First-principles data

Within PBE+D3(BJ), CuP2BiSe6 (space group P-31c) (-1.5% uniaxial strain along [11-20]) is found to have a lattice constant a of 6.533 Å, a lattice constant c of 12.97 Å, a density of 5.662 g/cm³, a mean distance to the nearest neighbour of 2.327 Å, a shortest distance from P to its first shell of neighbours of 2.211 Å and a longest distance from P to its first shell of neighbours of 2.271 Å. Experiment gives unstrained CuP2BiSe6 (P-31c) a = 6.541, c = 13.263 Å (293 K, diffraction). Within rev-vdW-DF2, a sheet of Sn2Ge2SSe3 is found to have a lattice constant a of 4.006 Å, a lattice constant b of 4.391 Å, a mean distance to the nearest neighbour of 2.591 Å, a height between the outermost atoms of 8.341 Å, a shortest distance from Ge to its first shell of neighbours of 2.417 Å and a longest distance from Ge to its first shell of neighbours of 2.654 Å. Within DFT-PBEsol, MgZnO2 (space group P3m1) (+3% biaxial strain in the (0001) plane) is found to have a lattice constant a of 3.365 Å, a lattice constant c of 4.903 Å, a density of 4.202 g/cm³, a mean distance to the nearest neighbour of 1.994 Å, a shortest distance from Zn to its first shell of neighbours of 1.999 Å and a longest distance from Zn to its first shell of neighbours of 1.999 Å. VPd2O4 (space group P4_2/mbc) was studied in PBE+U, where its lattice constant a equals 7.515 Å and its lattice constant c equals 7.492 Å. Within DFT-r2SCAN, Al4NiCoRu2 (space group Cmmm) (-2% isotropic strain within the (001) plane) is found to have a lattice constant a of 5.779 Å, a lattice constant b of 11.25 Å, a lattice constant c of 2.998 Å, a density of 7.286 g/cm³, a mean distance to the nearest neighbour of 2.499 Å and a shortest distance from Al to its first shell of neighbours of 2.487 Å. Ge2As2Te5 (space group P-3m1) was studied in rev-vdW-DF2, where its lattice constant a equals 4.149 Å, its lattice constant c equals 16.68 Å, its density equals 6.231 g/cm³, its mean distance to the nearest neighbour equals 2.915 Å, its shortest distance from As to its first shell of neighbours equals 2.857 Å and its longest distance from As to its first shell of neighbours equals 3.029 Å. As measured, it has a = 4.084, c = 17.01 Å (trigonal) and a density of 6.3 g/cm³ (trigonal, X-ray density). Within DFT-PBEsol, AuCuSn8 (space group C222) (+1% uniaxial strain along [100]) is found to have a lattice constant a of 6.500 Å, a lattice constant b of 11.54 Å, a lattice constant c of 6.438 Å, a density of 8.320 g/cm³, a mean distance to the nearest neighbour of 2.774 Å and a shortest distance from Au to its first shell of neighbours of 2.855 Å. Ga6N5P (space group Cm) (uniaxial [010] strain of +4.5%) was studied in DFT-PBEsol, where its lattice constant a equals 16.92 Å, its lattice constant b equals 3.427 Å, its lattice constant c equals 5.335 Å, its density equals 5.577 g/cm³, its mean distance to the nearest neighbour equals 1.983 Å and its shortest distance from P to its first shell of neighbours equals 2.228 Å. Al3InN4 (space group P3m1) (P = 15 GPa) was studied in DFT-PBEsol, where its lattice constant a equals 3.128 Å, its lattice constant c equals 10.23 Å, its density equals 4.823 g/cm³, its mean distance to the nearest neighbour equals 1.872 Å, its shortest distance from N to its first shell of neighbours equals 1.831 Å and its longest distance from N to its first shell of neighbours equals 2.029 Å. In2Cu2Se3S (space group C2) (uniaxial [010] strain of -0.8%) was studied in DFT-PBE, where its lattice constant a equals 13.04 Å, its lattice constant b equals 5.738 Å, its lattice constant c equals 5.807 Å, its density equals 5.336 g/cm³, its mean distance to the nearest neighbour equals 2.414 Å and its shortest distance from Cu to its first shell of neighbours equals 2.288 Å. MoW3Se6Te2 (space group Pmm2) (uniaxial [001] strain of -2%) was studied in PBE+D3(BJ), where its lattice constant a equals 3.348 Å, its lattice constant b equals 13.14 Å, its lattice constant c equals 5.654 Å, its density equals 9.191 g/cm³, its mean distance to the nearest neighbour equals 2.554 Å and its shortest distance from W to its first shell of neighbours equals 2.519 Å. Ni3CoSi8 (space group Cmmm) (uniaxial [010] strain of +1.5%) was studied in DFT-PBEsol, where its lattice constant a equals 7.540 Å, its lattice constant b equals 10.83 Å, its lattice constant c equals 3.775 Å, its density equals 4.953 g/cm³, its mean distance to the nearest neighbour equals 2.304 Å and its shortest distance from Co to its first shell of neighbours equals 2.291 Å. Within DFT-PBE, Ni8FeMn7 (space group Fmmm) (uniaxial [100] strain of +0.5%) is found to have a lattice constant a of 5.696 Å, a lattice constant b of 11.37 Å, a lattice constant c of 12.20 Å, a density of 7.650 g/cm³, a mean distance to the nearest neighbour of 2.510 Å and a shortest distance from Ni to its first shell of neighbours of 2.500 Å. B2 NiAl (space group Pm-3m) (at 10 GPa) was studied in DFT-r2SCAN, where its lattice constant a equals 2.814 Å, its density equals 6.387 g/cm³, its mean distance to the nearest neighbour equals 2.437 Å, its shortest distance from Ni to its first shell of neighbours equals 2.437 Å, its longest distance from Ni to its first shell of neighbours equals 2.437 Å and its change in volume equals -4.948 %. As measured, NiAl (β, CsCl type, Pm-3m) at ambient pressure has a = 2.89 Å (298 K). As measured, NiAl (B2, Pm-3m) at ambient pressure has a density of 5.9 g/cm³ (approximate). Within rev-vdW-DF2, Sn5CdMg2O8 (space group Pm) is found to have a lattice constant a of 8.066 Å, a lattice constant b of 3.653 Å, a lattice constant c of 9.816 Å, a density of 5.218 g/cm³, a mean distance to the nearest neighbour of 2.116 Å and a β of the conventional cell of 103.8 °. Within DFT-PBEsol, WMoSi4 (space group C2/m) (-1.5% uniaxial strain along [001]) is found to have a lattice constant a of 8.447 Å, a lattice constant b of 3.211 Å, a lattice constant c of 6.300 Å, a density of 8.214 g/cm³, a mean distance to the nearest neighbour of 2.593 Å and a shortest distance from Mo to its first shell of neighbours of 2.593 Å. Within PBE+D3(BJ), SnTiS4 (space group P-3m1) (-0.8% isotropic strain within the (0001) plane) is found to have a lattice constant a of 3.503 Å, a lattice constant c of 11.41 Å, a density of 4.039 g/cm³, a mean distance to the nearest neighbour of 2.491 Å, a shortest distance from Ti to its first shell of neighbours of 2.442 Å and a longest distance from Ti to its first shell of neighbours of 2.442 Å. Ta2NbTi2C5 (space group R3m) (uniaxial [0001] strain of -1.5%) was studied in DFT-r2SCAN, where its lattice constant a equals 3.139 Å, its lattice constant c equals 37.67 Å, its density equals 9.465 g/cm³, its mean distance to the nearest neighbour equals 2.198 Å, its shortest distance from C to its first shell of neighbours equals 2.179 Å and its longest distance from C to its first shell of neighbours equals 2.232 Å. Within DFT-PBE, hexagonal close-packed Sn is found to have a lattice constant a of 3.359 Å, a lattice constant c of 5.672 Å, a density of 7.115 g/cm³, a mean distance to the nearest neighbour of 3.359 Å, a shortest distance from Sn to its first shell of neighbours of 3.359 Å and a longest distance from Sn to its first shell of neighbours of 3.436 Å. In the lab, Sn (body-centred tetragonal, I41/amd) shows a density of 7.28 g/cm³. Within PBE+U, TiMnLi2F8 (space group I-4) is found to have a lattice constant a of 4.995 Å and a lattice constant c of 10.34 Å. Within DFT-r2SCAN, Ruddlesden-Popper HfSr2O4 (space group I4/mmm) is found to have a lattice constant a of 4.078 Å, a lattice constant c of 12.76 Å, a density of 6.536 g/cm³ and a mean distance to the nearest neighbour of 2.160 Å. In2GaAlSe6 (space group R3) was studied in DFT-PBEsol, where its lattice constant a equals 6.654 Å, its lattice constant c equals 18.05 Å, its density equals 5.760 g/cm³, its mean distance to the nearest neighbour equals 2.573 Å, its shortest distance from Ga to its first shell of neighbours equals 2.560 Å and its longest distance from Ga to its first shell of neighbours equals 2.624 Å. Within DFT-PBEsol, KAsO2 (space group Pbcm) (+1% biaxial strain in the (100) plane) is found to have a lattice constant a of 7.131 Å, a lattice constant b of 7.462 Å, a lattice constant c of 5.472 Å, a density of 3.331 g/cm³, a mean distance to the nearest neighbour of 1.985 Å and a shortest distance from As to its first shell of neighbours of 1.711 Å. As measured, KAsO2 (Pbcm) has a = 7.151, b = 7.48, c = 5.392 Å (crystal structure determination, on the paper's own axes). CuPtCo (space group P3m1) was studied in DFT-PBEsol, where its lattice constant a equals 2.636 Å, its lattice constant c equals 6.277 Å, its density equals 13.96 g/cm³ and its mean distance to the nearest neighbour equals 2.525 Å.